First-principles data

Zn2CeBaSi2 in #164
functional: r2SCAN meta-GGA
net spin moment: 0.00 μB/atom

V2Cu2CaO8 in #14
functional: r2SCAN meta-GGA
net spin moment: 0.00 μB/atom

NpMgRbTe3 in #63
functional: r2SCAN+rVV10
net spin moment: 0.67 μB/atom

AlInTiHf in #99
functional: r2SCAN meta-GGA
net spin moment: 0.10 μB/atom

Mn4O7 in #2
functional: r2SCAN+U
net spin moment: 1.27 μB/atom

TiPdNi2O6 in #146
functional: r2SCAN+U
net spin moment: 0.00 μB/atom

In3Ni8Ca in #160
functional: r2SCAN meta-GGA
net spin moment: 0.00 μB/atom

PuBiRb2O6 in #225
functional: r2SCAN+U
net spin moment: 0.00 μB/atom

VSc6O12 in #148
functional: r2SCAN meta-GGA
net spin moment: 0.05 μB/atom

Zn23Gd6 in #225
functional: r2SCAN meta-GGA
net spin moment: 0.00 μB/atom

Ga4Cr2Hf in #139
functional: r2SCAN meta-GGA
net spin moment: 0.00 μB/atom

Pt3PdCo in #12
functional: r2SCAN meta-GGA
net spin moment: 0.00 μB/atom

TiAg6F12 in #148
functional: r2SCAN meta-GGA
net spin moment: 0.11 μB/atom

PuNaFr2I6 in #225
functional: r2SCAN+U
net spin moment: 0.50 μB/atom

Cs3Ag2LaF9 in P-3m1
functional: r2SCAN meta-GGA
net spin moment: 0.07 μB/atom

CeBaLiO3 in #63
functional: r2SCAN+U
net spin moment: 0.00 μB/atom

Ni2Fe in #139
functional: r2SCAN meta-GGA
net spin moment: 1.41 μB/atom
expt.: Ni2Fe (alloy, Fm-3m): saturation moment per atom = 1.444 μB (2 K, SQUID)

MnLi2AsO6 in #5
functional: r2SCAN+U
net spin moment: 0.20 μB/atom

MoTaS4 in #6
functional: r2SCAN+rVV10
net spin moment: 0.00 μB/atom

Pd8Mn2Sb in #12
functional: r2SCAN meta-GGA
net spin moment: 0.00 μB/atom

Fe4TaHf5 in #123
functional: r2SCAN meta-GGA
net spin moment: 0.00 μB/atom

RhNb in #38
functional: r2SCAN meta-GGA
net spin moment: 0.00 μB/atom

PuPbBa2O6 in #225
functional: r2SCAN+U
net spin moment: 0.40 μB/atom

Fe5Ti3O12 in P1
functional: r2SCAN+U
net spin moment: 0.35 μB/atom

InCe3Rb3Se8 in #166
functional: r2SCAN+rVV10
net spin moment: 0.13 μB/atom

KEuIrH6 in F-43m
functional: r2SCAN meta-GGA
net spin moment: 0.78 μB/atom

LaUO2CN2 in #8
functional: r2SCAN meta-GGA
net spin moment: 0.00 μB/atom

Cr2RhN in R3m
functional: r2SCAN meta-GGA
net spin moment: 0.00 μB/atom

CuUGe in #187
functional: r2SCAN meta-GGA
net spin moment: 1.01 μB/atom

RbPu(CO3)2 in C2/c
functional: r2SCAN+U
net spin moment: 0.00 μB/atom

IrAsO4 in #109
functional: r2SCAN meta-GGA
net spin moment: 0.00 μB/atom

CoLi4Cl6 in #9
functional: r2SCAN+U
net spin moment: 0.00 μB/atom